First-principles data

Mg₂Hg₂OF₆ (Pmmn) was studied in SevenNet-l3i5 (machine-learned potential) (remark: without LO-TO splitting), where its highest-frequency Γ mode without LO–TO splitting equals 519 cm^-1.
Experimentally, Li2O (antifluorite, Fm-3m) has a highest zone-centre phonon of 520 cm⁻¹ (powder, Raman spectroscopy). Within r2SCAN meta-GGA, Li₂O (Pn3̄m) (remark: without LO-TO splitting) is found to have a highest-frequency Γ mode without LO–TO splitting of 751 cm^-1.
When Sb (R-3m) is measured, the highest zone-centre phonon is 150 cm⁻¹ (at room temperature, by Raman spectroscopy, on crystalline antimony of 99.999% purity). Within PET-OMat-S (machine-learned potential), rhombohedral Sb (R3̄m) ((0001)-plane biaxial strain: -1.2%) (remark: without LO-TO splitting) is found to have a highest-frequency Γ mode without LO–TO splitting of 151 cm^-1.
Within DFT-LDA, CsNC (Amm2) (fixed CsNO cell) (remark: without LO-TO splitting) is found to have a highest-frequency Γ mode without LO–TO splitting of 2129 cm^-1.
Ba2ZrTiSe6 (Pmm2) was studied in SevenNet-l3i5 (machine-learned potential) (remark: without LO-TO splitting), where its highest-frequency Γ mode without LO–TO splitting equals 251 cm^-1.
Within MACE-MPA-0 (machine-learned potential), ScBP₂ (Cm) (remark: without LO-TO splitting) is found to have a highest-frequency Γ mode without LO–TO splitting of 876 cm^-1.
Within DFT (PBE), YLuO₃ (P3m1) ((0001)-plane biaxial strain: +1.5%) (remark: without LO-TO splitting) is found to have a highest-frequency Γ mode without LO–TO splitting of 483 cm^-1.
Ge₇S₃Se₄ (R3m) (29% unlike-species pairs, R3m ordering) was studied in MACE-MPA-0 (machine-learned potential) (remark: without LO-TO splitting), where its highest-frequency Γ mode without LO–TO splitting equals 254 cm^-1.